Computed values

Crystal & Symmetry & System & Method & Remark & Result & measured \\
\hline
monoclinic CoPt$_{2}$Ni$_{8}$ & C2/m & (010) in-plane biaxial strain of +1% & HISS & - & theoretical band gap E$_{g}$ 0.0 eV & - \\
Cu4Hg2SnGeSe8 & Amm2 & - & MACE-MPA-0 (machine-learned potential) & - & volume per atom 25 Å3/atom & - \\
Cs2Ag2ZrSe4 & C222 & - & SevenNet-0+D3(BJ) (machine-learned potential) & - & lowest optical phonon frequency at Γ (imaginary shown as negative) 31.17 cm-1 & - \\
orthorhombic Sn$_{4}$CSi$_{3}$ & Amm2 & (001) in-plane biaxial strain of -0.5% & HSE06 & - & theoretical band gap E$_{g}$ 0.0 eV & - \\
K2NiF4-type dicalcium silicate & - & - & r²SCAN & - & theoretical minimum direct band gap 5.691 eV & - \\
orthorhombic C$_{2}$N$_{2}$S$_{2}$Se & Pnma & - & r2SCAN+D3(BJ) & - & volume per atom 19 Å3/atom & volume = 20.37 Å³/atom (diffraction) \\
tetragonal SrNiHgGa$_{2}$ & P4/mmm & - & SevenNet-0 (machine-learned potential) & - & formation energy -0.3 eV per atom & - \\
WMoO$_{6}$ & - & 2D sheet, strained -1% along both in-plane axes & SCAN & - & theoretical minimum direct band gap 2.450 eV & - \\
orthorhombic Zr$_{2}$Ag$_{2}$Tl$_{3}$Sn & Fmmm & - & HISS & - & density of states within about 0.2 eV of the Fermi energy 0.347 states/eV per atom & - \\
monoclinic MoW$_{6}$ & C2/m & - & LDA & - & volume per atom 15 Å3/atom & - \\
chalcopyrite zinc silicon phosphide & I$\bar{4}$2d & - & mBJ & - & directionally averaged hole effective mass (harmonic mean) 0.396 m₀ & hole mass = 0.4 m_e (300 K, Hall effect) \\
tetragonal Cu$_{5}$Hg$_{2}$Al & I4/mmm & - & r2SCAN+SOC & - & density of states within about 0.2 eV of the Fermi energy 0.244 states/eV per atom & - \\
trigonal TiRuBr$_{6}$ & P$\bar{3}$1m & (0001) in-plane biaxial strain of -0.5% & r2SCAN+rVV10 & - & cell parameter a 6.440 Å; lattice constant c 5.993 Å; D$_{calc}$ 4.847 g/cm^3; mean NN distance 2.516 Å; smallest first-neighbour distance of ruthenium 2.515 Å; longest center-to-vertex distance in the Ru coordination polyhedron 2.515 Å & - \\
LiNbO3-type TiNiO$_{3}$ & - & - & r²SCAN & not the ground state & net spin moment 0.4 μB/atom & TiNiO3 (R-3): saturation moment per atom = 0.446 μB (in a saturating field, 1.5 K, pulsed-field magnetisation) \\
tetragonal LiPtPd$_{2}$ & P4/mmm & using the MgPtPd$_{2}$ cell parameters & PET-OMat-S (machine-learned potential) & - & elastic stiffness constant C$_{44}$ 55.67 GPa; VRH Poisson's ratio 0.356; longitudinal wave velocity of the polycrystalline aggregate 3.535 km s⁻¹; isotropic aggregate V$_{S}$ 1.673 km s⁻¹; elastic-constant Debye temperature T$_{D}$ 224.5 K & - \\
Sc3O & P63/mcm & - & LDA & - & density of states within about 0.2 eV of the Fermi energy 1.029 states/eV per atom & - \\
RuNi2Si4 & R-3m & - & PBEsol & without LO-TO splitting & maximum zone-center phonon frequency (no LO-TO splitting) 401 cm-1 & - \\
triclinic C$_{5}$H$_{5}$N$_{3}$O & P$\bar{1}$ & - & r2SCAN+rVV10 & doubtful & directionally averaged hole effective mass (harmonic mean) 2.151 m₀ & - \\
Sn2SSe3 & P3m1 & - & r2SCAN-L & - & density of states within about 0.2 eV of the Fermi energy 0.373 states/eV per atom & - \\
cubic Pb$_{6}$SiSe$_{8}$ & F$\bar{4}$3m & - & MACE-MPA-0 (machine-learned potential) & - & volume per atom 40 Å3/atom & - \\
monoclinic HfZrSn$_{2}$S$_{8}$ & C2/m & - & r²SCAN & - & smallest first-neighbour distance of tin 2.558 Å; longest center-to-vertex distance in the Sn coordination polyhedron 2.621 Å & - \\
orthorhombic CaSnCd$_{2}$O$_{4}$ & Aem2 & - & r²SCAN & doubtful: it includes the strain energy of another functional's geometry & formation energy -1.7 eV per atom & - \\
monoclinic Nb$_{2}$Se$_{3}$ & P2$_{1}$/m & (100) in-plane biaxial strain of +2.4% & GFN1-xTB (tight binding) & - & volume per atom 19 Å3/atom & unstrained Nb2Se3 (P21/m): volume = 20.02 Å³/atom (diffraction) \\
AlGa & R-3m & -1% biaxial strain in the (0001) plane & AM05 & doubtful: the k-mesh, or the interpolation on it, may be too coarse & volume per atom 16 Å3/atom & - \\
trigonal InAl$_{5}$P$_{2}$As$_{4}$ & P3m1 & (0001) in-plane biaxial strain of -1.5% & GFN1-xTB (tight binding) & - & strain energy E$_{s}$ 3.735 meV/atom; mean biaxial stress (tension positive) -1.868 GPa & - \\
orthorhombic Na$_{2}$PtS$_{2}$ & Immm & -1.6% axial strain in the [010] direction & PBEsol & - & theoretical minimum direct band gap 1.480 eV & - \\
cubic NaAgMnH$_{6}$ & F$\bar{4}$3m & - & PBEsol & - & D$_{calc}$ 4.050 g/cm^3; mean NN distance 1.807 Å; cell parameter a 6.801 Å; mean bond length between the Ag site and its 12 nearest neighbours 2.405 Å & - \\
tetragonal Ga$_{4}$AlP$_{5}$ & I$\bar{4}$m2 & pressurized to 3 GPa & LDA & - & theoretical band gap E$_{g}$ 1.4 eV & - \\
rhombohedral Hf$_{3}$Cr$_{2}$C$_{2}$N$_{3}$ & R3m & - & optB88-vdW & doubtful: it includes the strain energy of another functional's geometry & formation energy -1.1 eV per atom & - \\
Fe & Fm-3m & spins up-up-down-down & PBEsol & - & D$_{calc}$ 9.136 g/cm^3; mean NN distance 2.391 Å & Fe (phase not stated): density = 7900 kg/m³ (100 K) \\
hexagonal LaAuSi & P6$_{3}$mc & using the LaAuGe cell parameters & LDA & doubtful: the average over energy may be far from the value at the Fermi level itself, and can even change the other way & density of states within about 0.2 eV of the Fermi energy 0.515 states/eV per atom & - \\
BaMgIn3 & I-4m2 & - & HSE06 & - & theoretical band gap E$_{g}$ 0.0 eV & - \\